Experimentally, MnTe (P63/mmc) has an ordered moment of 4.62 μB (for Mn, at 2 K, by neutron diffraction, on a single crystal). Within TPSS, MnTe (manganese monotelluride) (P63/mmc, #194) (+1% [11-20] uniaxial strain) (remark: not the ground state) is found to have a density of states within about 0.2 eV of the Fermi level of 0.834 states/eV per atom, a mean Fermi velocity of 3.781 10⁵ m/s, a spin polarisation near the Fermi level of -27.64 % and a largest spin moment on one atom of 3.692 μB.